DFT results

inverse perovskite InSc3N
functional: DFT (PBEsol)
remark: without LO-TO splitting
ω_max(Γ): 490 cm-1

TiSiC2 (P-4m2, No. 115), -1% equibiaxial strain in (110)
functional: DFT (PBE)
electron effective mass m*: 0.51 m_e

ZrHf2C3 (P-3m1, No. 164)
functional: DFT (r2SCAN)
average volume per atom: 12.7 A^3/atom

LiKS (P4/nmm, No. 129)
functional: WC
average volume per atom: 21.3 A^3/atom

Heusler AlPd2Hf (Fm-3m, No. 225)
functional: rSCAN
density of states within about 0.2 eV of the Fermi energy: 0.550 states/eV per atom
average Fermi velocity: 4.888 10⁵ m/s

hcp Cd, pressure: 3 GPa
functional: PET-OMat-S (machine-learned potential)
remark: without LO-TO splitting
ω_max(Γ): 141 cm-1

L12 LaTl3 (Pm-3m)
functional: DFT (PBE)
density of states within about 0.2 eV of the Fermi energy: 0.579 states/eV per atom

InAl2P2As (I-4m2), -3% biaxial strain in the (001) plane
functional: PBEsol+D3
E_strain: 14.25 meV per atom
direction-averaged in-plane stress σ_ip (positive for tension): -3.458 GPa

fluorite-type LaH2, +0.5% equibiaxial strain in (001)
functional: DFT (r2SCAN)
resistivity ρ at 300 K: 21.9 micro-ohm cm
observed: unstrained LaH2 (Fm-3m): resistivity = 30 μΩ cm (295 K)

zincblende CdTe, -2% uniaxial strain parallel to [111]
functional: DFT (PBEsol)
lowest q = 0 optical phonon frequency ν_opt (minus sign if imaginary): 143.4 cm-1
κ_L (⊥ c, 300 K): 6.016 W/mK
lattice thermal conductivity κ_L along c at 300 K: 6.134 W/mK
observed: unstrained CdTe (F-43m): thermal conductivity = 0.06 W/(cm K) (300 K), thermal conductivity = 0.06 W/(cm K) (298 K, approximate value)

wurtzite ZnS (P63mc, No. 186)
functional: PBEsol+D3
average volume per atom: 18.7 A^3/atom
observed: volume = 19.81 Å³/atom (diffraction)

GaInScN3 (P3m1, No. 156)
functional: DFT (PBEsol)
compression modulus: 204 GPa

AgZnN (F-43m)
functional: WC
E_form: 0.76 eV atom⁻¹

Ti (P6/mmm), +1% uniaxial strain along [1-100]
functional: DFT (PBEsol)
a-axis lattice constant: 4.545 Å
c-axis lattice parameter: 2.795 Å
mass density: 4.803 g/cm^3
mean nearest-neighbor separation: 2.668 Å
minimum distance from Ti to its nearest neighbors: 2.604 Å
longest Ti–X distance (X = first-shell neighbor): 2.979 Å
observed: unstrained Ti (hexagonal, P63/mmc): density = 4.54 g/cm³; unstrained Ti (ω, hP2, P6/mmm): a = 4.625, c = 2.813 Å (metastable, decompressed)

Ru2LuSi2 (I4/mmm, No. 139)
functional: DFT (PBEsol)
density of states within about 0.2 eV of the Fermi energy: 0.506 states/eV per atom
Drude ħω_p (rms average over x, y and z): 4.729 eV
in-plane Drude plasma frequency: 4.314 eV
intraband plasma energy for polarisation parallel to the c axis: 5.464 eV
mean ρ_0 × λ over crystal directions: 12.58 10⁻¹⁶ Ω m²
resistivity–mean free path product in the basal plane: 15.01 10⁻¹⁶ Ω m²

Cu (Fm-3m, No. 225), +2.25% equibiaxial strain in (001)
functional: MEAM (force field)
E_strain: 4.128 meV per atom
direction-averaged in-plane stress σ_ip (positive for tension): 2.391 GPa

VNbSi (P3m1, No. 156)
functional: DFT (PBEsol)
computed VBM–CBM gap: 0.00 eV

KRbH2 (P4/mmm, No. 123)
functional: PET-OMAD-S (machine-learned potential)
average volume per atom: 24.2 A^3/atom

Y2LuB6 (R-3m)
functional: DFT (PBEsol)
density of states within about 0.4 eV of the Fermi energy: 0.316 states/eV per atom
G_VRH: 166.8 GPa
VRH Young's modulus: 381.0 GPa
ΔE_mix vs. P6/mmm YB2 and P6/mmm LuB2: 7.147 meV per atom
isotropic Poisson ratio (VRH): 0.142
aggregate compressional wave velocity V_P: 7.734 km/s

wurtzite MgSe (P63mc, No. 186), pressure: 4.5 GPa
functional: DFT (PBEsol)
remark: without LO-TO splitting
ω_max(Γ): 317 cm-1

PtRb2Se2 (Immm, No. 71)
functional: DFT (PBEsol)
lowest q = 0 optical phonon frequency ν_opt (minus sign if imaginary): 53.85 cm-1
orientation-averaged phonon thermal conductivity at 300 K: 2.126 W/mK
κ_l,avg (300 K, no isotope scattering): 2.160 W/mK

B2 AlNi
functional: DFT (r2SCAN)
density of states within about 0.2 eV of the Fermi energy: 0.400 states/eV per atom
average Fermi velocity: 7.224 10⁵ m/s

Ni2Ga3 (P-3m1, No. 164)
functional: DFT (PBEsol)
resistivity ρ at 300 K: 7.1 micro-ohm cm

TaB (Cmcm)
functional: DFT (LDA)
density of states within about 0.2 eV of the Fermi energy: 0.202 states/eV per atom
average Fermi velocity: 6.702 10⁵ m/s

Al2GaScN4 (P4mm, No. 99)
functional: DFT (PBEsol)
reciprocal of the direction-averaged inverse hole effective mass: 0.296 m_e
G_VRH: 171.0 GPa
VRH Young's modulus: 411.1 GPa
C11: 486.4 GPa
C12: 44.87 GPa

B2 RhY
functional: DFT (PBEsol)
mass density: 8.224 g/cm^3
mean nearest-neighbor separation: 2.930 Å
a-axis lattice constant: 3.383 Å
average distance from the Rh site to its 8 nearest neighbors: 2.930 Å
observed: a = 3.409 Å

SiC (P-6m2), -1.5% biaxial strain in the (0001) plane
functional: DFT (LDA)
computed VBM–CBM gap: 1.64 eV
observed: unstrained SiC (α, P63mc): band gap = 3.02 eV (indirect)

2H-SnS2 (P-3m1), -0.5% biaxial strain in the (0001) plane
functional: PBE+D3(BJ)
average volume per atom: 22.4 A^3/atom

InCuAu (F-43m, No. 216)
functional: PET-OMat-S (machine-learned potential)
C11: 69.78 GPa
C12: 80.02 GPa
C44: -4.13 GPa

Pt3Ni2 (P-3m1), on the lattice of Al3Ni2
functional: vdW-DF2
density of states within about 0.2 eV of the Fermi energy: 1.958 states/eV per atom

zinc-blende ZnSe (F-43m), +3% biaxial strain in the (110) plane, other dimensions held
functional: DFT (PBEsol)
computed lowest direct band-gap energy E_dir: 0.904 eV
observed: unstrained ZnSe (F-43m): band gap = 2.6 eV (0 K)

KF (Fm-3m, No. 225)
functional: DFT (PBE)
average volume per atom: 19.7 A^3/atom
observed: volume = 19.11 Å³/atom (diffraction)